Simulation summary

Crystal, Symmetry, Case, Theory, Remark, Result, expt.
FeCo2NiB2, Fmm2, "-3% biaxial strain in the (100) plane, other dimensions held", DFT (PBE), -, calculated E_gap 0.00 eV, -
FeNaO2, #12, ε_biax = +0.5% in the (100) plane, DFT (PBE), -, maximum local spin moment 3.812 μB; E_strain 0.267 meV/atom; half-trace of the in-plane stress tensor (compression negative) 1.005 GPa, "unstrained FeNaO2 (β, Pna21): ordered moment = 4.2 μB (for Fe, 290 K)"
ZrCs2F6, #164, -, HSE06@PBE, -, calculated Eg^dir 9.586 eV, -
orthorhombic NiGe, Pnma, +3% shear strain between [100] and [010], DFT (PBEsol), -, density of states N(E) averaged over approximately EF ± 0.2 eV 0.331 states/eV per atom, -
Ti2LaKO6, #123, +2.4% shear deformation between [100] and [001], DFT (PBEsol), -, frequency of the lowest Γ-point optical mode (negative values denote imaginary frequencies) 35.92 cm-1; one-third of the trace of the high-frequency dielectric tensor 6.455; long-wavelength index of refraction (isotropic average) 2.541, -
Ga2Zn2Ba, #129, -, DFT (PBE), -, formation energy from the elements -0.33 eV per atom, -
Mg2GeSiO6, R3, -, DFT (PBEsol), -, calculated E_gap 4.65 eV, -
Ti5Nb2C3N4, R3m, at 4 GPa, DFT (PBE), -, unit cell dimension a 3.045 Å; unit cell dimension c 52.55 Å; theoretical density 6.105 g cm⁻³; nearest-neighbor distance averaged over all atoms 2.143 Å; distance from nitrogen to the closest atom in its first coordination shell 2.102 Å; maximum first-shell N–neighbour separation r_max 2.227 Å, -
HfSSe, #11, -1.6% axial strain in the [001] direction, r²SCAN+rVV10, -, E_strain 2.591 meV/atom; uniaxial stress σ (positive in tension) -2.112 GPa, -
ZrSi3Ge4, #25, -, DFT (PBEsol), -, theoretical density 4.204 g cm⁻³; nearest-neighbor distance averaged over all atoms 2.434 Å; unit cell dimension a 3.914 Å; unit-cell edge length b 8.060 Å; unit cell dimension c 5.835 Å; average of the 4 shortest interatomic distances from the Zr site 2.640 Å, -
CuZn2GeO4, #160, -, DFT (PBEsol), -, V/N 12.1 Å3/atom, -
BiLi6KO6, #166, +1.5% axial strain in the [1-100] direction, DFT (PBE), -, E_strain 0.667 meV/atom; uniaxial stress σ (positive in tension) 1.513 GPa, -
AuCu3-type Sn3Y, -, -, DFT (r2SCAN), without LO-TO splitting, maximum zone-center phonon frequency (no LO-TO splitting) 147 cm-1, -
WZrN2, #174, ε_biax = -1% in the (10-10) plane, MACE-MPA-0 (machine-learned potential), -, V/N 11.7 Å3/atom, -
Sr2TeCl2, #72, -, PET-MAD-S 1.6+D3(BJ) (machine-learned potential), -, formation energy from the elements -2.38 eV per atom, -
Zn2BeSe3, #71, -, DFT (PBEsol), -, V/N 17.1 Å3/atom, -
Sn5C3, P-43m, -, vdW-DF-C09, -, formation energy from the elements 0.96 eV per atom, -
AlAgCaLi, #216, at 7.5 gigapascals, DFT (r2SCAN), -, density of states N(E) averaged over approximately EF ± 0.2 eV 0.481 states/eV per atom; Fermi velocity averaged over the Fermi surface 5.123 10⁵ m/s, -
InSb-I, -, -, PET-OMat-S+D3(BJ) (machine-learned potential), without LO-TO splitting, maximum zone-center phonon frequency (no LO-TO splitting) 168 cm-1, "highest zone-centre phonon = 180 cm⁻¹ (zinc blende, Raman spectroscopy)"
theta-Al2Cu, I4/mcm, +2% biaxial strain in the (001) plane, DFT (PBEsol), -, V/N 14.9 Å3/atom, unstrained Al2Cu (I4/mcm): volume = 14.96 Å³/atom (diffraction)
HfKCsF6, #156, ε_biax = -2.4% in the (0001) plane, HSE06@PBE, -, calculated Eg^dir 9.610 eV, -
Hf2SiN4, #122, ε_biax = -1.2% in the (001) plane, DFT (PBE), -, lattice strain Δd/d0 of the (001) planes 0.927 %, -
Ga2InScO6, #146, at 12 gigapascals, DFT (PBE), -, calculated Eg^dir 3.424 eV, -
SrCa2F6, I4/mmm, +3% uniaxial strain along [100], HSE06@PBE, -, calculated E_gap 9.16 eV, -
NiCo3Si8, #65, +1% axial strain in the [010] direction, DFT (PBEsol), -, unit cell dimension a 7.490 Å; unit-cell edge length b 10.76 Å; unit cell dimension c 3.749 Å; theoretical density 5.058 g cm⁻³; nearest-neighbor distance averaged over all atoms 2.296 Å; distance from cobalt to the closest atom in its first coordination shell 2.288 Å, -
FeSn2H6, #225, -, MACE-MPA-0 (machine-learned potential), -, frequency of the lowest Γ-point optical mode (negative values denote imaginary frequencies) -96.68 cm-1, -
ScIn2GaO6, R3, -, DFT-LDA, -, one-third of the trace of the high-frequency dielectric tensor 4.741; long-wavelength index of refraction (isotropic average) 2.177; birefringence n∥ − n⊥ relative to the optic axis -0.060, -
SnMgGe2Sb4, #8, +3% axial strain in the [010] direction, DFT (r2SCAN), -, maximum first-shell Mg–neighbour separation r_max 3.487 Å; mean strain normal to the load axis -0.732 %, -
tetragonal perovskite TaNaO3, -, -, MACE-MPA-0+D3(BJ) (machine-learned potential), -, frequency of the lowest Γ-point optical mode (negative values denote imaginary frequencies) 53.67 cm-1, -
Zn2CdMg2O5, #160, -1.5% axial strain in the [0001] direction, DFT (PBEsol), -, reciprocal of the direction-averaged inverse hole effective mass 0.697 m0; E_strain 1.601 meV/atom; uniaxial stress σ (positive in tension) -2.535 GPa, -
CdLiF3, #221, -, DFT-LDA, -, frequency of the lowest Γ-point optical mode (negative values denote imaginary frequencies) -47.13 cm-1; one-third of the trace of the high-frequency dielectric tensor 3.389; long-wavelength index of refraction (isotropic average) 1.841; birefringence n∥ − n⊥ relative to the optic axis 0.000, -
Sc3LaN4, #65, P-1-type ordering, DFT (PBE), -, total-energy difference E − E(ordered Cmmm) 0.000 meV/atom, -